Simulation summary

SiC in P-6m2, hexagonal was studied in rev-vdW-DF2 (remark: without LO-TO splitting), where its highest-frequency Γ mode without LO–TO splitting equals 999 1/cm. In experiments on SiC (3-layer polytype, F-43m), the highest zone-centre phonon is 795 cm⁻¹ (Raman).

Within GGA-PBEsol, MgYSiGe2 in P3m1, trigonal (remark: without LO-TO splitting) is found to have a highest-frequency Γ mode without LO–TO splitting of 299 1/cm.

Within LDA, Na2LiTlI4 in Cmmm (+0.5% biaxial strain in the (010) plane) (remark: without LO-TO splitting) is found to have a highest-frequency Γ mode without LO–TO splitting of 206 1/cm.

Within GGA-PBEsol, Ca2CdTeO6 in Fm-3m, cubic (remark: without LO-TO splitting) is found to have a highest-frequency Γ mode without LO–TO splitting of 805 1/cm.

Within r²SCAN, NbV3Pd8 intermetallic in C2/m, monoclinic (remark: without LO-TO splitting) is found to have a highest-frequency Γ mode without LO–TO splitting of 228 1/cm.

Within GGA-PBEsol, Cd2HgZnSe3S in Pmm2 (remark: without LO-TO splitting) is found to have a highest-frequency Γ mode without LO–TO splitting of 266 1/cm.

Within GGA-PBEsol, InGa5NPBi4 in Pmm2, orthorhombic (remark: without LO-TO splitting) is found to have a highest-frequency Γ mode without LO–TO splitting of 558 1/cm.

Within GGA-PBEsol, HfSeH2 in R3m, rhombohedral (remark: without LO-TO splitting) is found to have a highest-frequency Γ mode without LO–TO splitting of 1404 1/cm.

Ga2Se2S in Cm (-3% biaxial strain in the (100) plane) was studied in rVV10 (remark: without LO-TO splitting), where its highest-frequency Γ mode without LO–TO splitting equals 337 1/cm.

KNaCdSn intermetallic in F-43m, cubic was studied in GGA-PBEsol (remark: without LO-TO splitting), where its highest-frequency Γ mode without LO–TO splitting equals 158 1/cm.

Within GGA-PBEsol, NiSn intermetallic in P63/mmc, hexagonal ([0001] axis strained uniaxially by +1.5%) (remark: without LO-TO splitting) is found to have a highest-frequency Γ mode without LO–TO splitting of 250 1/cm.

Within GGA-PBEsol, K3TaTe4 in I-43m (remark: without LO-TO splitting) is found to have a highest-frequency Γ mode without LO–TO splitting of 207 1/cm.

Mg3Zr2 intermetallic in R-3m, rhombohedral (under biaxial strain of +3% in the (0001) plane, other dimensions fixed) was studied in r²SCAN (remark: without LO-TO splitting), where its highest-frequency Γ mode without LO–TO splitting equals 236 1/cm.

Within GGA-PBEsol, KBaBiWO6 in F-43m, cubic (remark: without LO-TO splitting) is found to have a highest-frequency Γ mode without LO–TO splitting of 841 1/cm.

Within MACE-MPA-0 (machine-learned potential), Ta4W intermetallic in R-3m, rhombohedral (-4.5% axial strain along [11-20] at fixed cross-section) (remark: without LO-TO splitting) is found to have a highest-frequency Γ mode without LO–TO splitting of 184 1/cm.

Within GGA-PBEsol, Sc3ZrCu2 intermetallic in P4/mmm, tetragonal (remark: without LO-TO splitting) is found to have a highest-frequency Γ mode without LO–TO splitting of 219 1/cm.

Ti2Pt2Ni2InAl in P-4m2 was studied in GGA-PBEsol (remark: without LO-TO splitting), where its highest-frequency Γ mode without LO–TO splitting equals 328 1/cm.

Within GGA-PBEsol, the hafnium tantalum oxide HfTa2O4 in I41/amd, tetragonal (remark: without LO-TO splitting) is found to have a highest-frequency Γ mode without LO–TO splitting of 647 1/cm.

AgCuAl2O4 in P-6m2 was studied in LDA+U (remark: without LO-TO splitting), where its highest-frequency Γ mode without LO–TO splitting equals 831 1/cm.

zinc-blende BP was studied in GGA-PBEsol (remark: without LO-TO splitting), where its highest-frequency Γ mode without LO–TO splitting equals 810 1/cm. When it is measured, the highest zone-centre phonon is 794 cm⁻¹ (zinc blende, 300 K, Raman scattering).

the molybdenum nitride MoN in P63/mmc, hexagonal ([0001] axis strained uniaxially by +1%) was studied in HSE (remark: without LO-TO splitting), where its highest-frequency Γ mode without LO–TO splitting equals 635 1/cm.

MgHgZn2Se4 in P-4m2 (-4.5% biaxial strain in the (001) plane) was studied in r²SCAN (remark: without LO-TO splitting), where its highest-frequency Γ mode without LO–TO splitting equals 346 1/cm.

Within GGA-PBEsol, Pt2AuIn intermetallic in P4/mmm, tetragonal (remark: without LO-TO splitting) is found to have a highest-frequency Γ mode without LO–TO splitting of 174 1/cm.

Ta4Nb4NiPd3 intermetallic in I4mm, tetragonal (at 1.5 gigapascals) was studied in GGA-PBEsol (remark: without LO-TO splitting), where its highest-frequency Γ mode without LO–TO splitting equals 254 1/cm.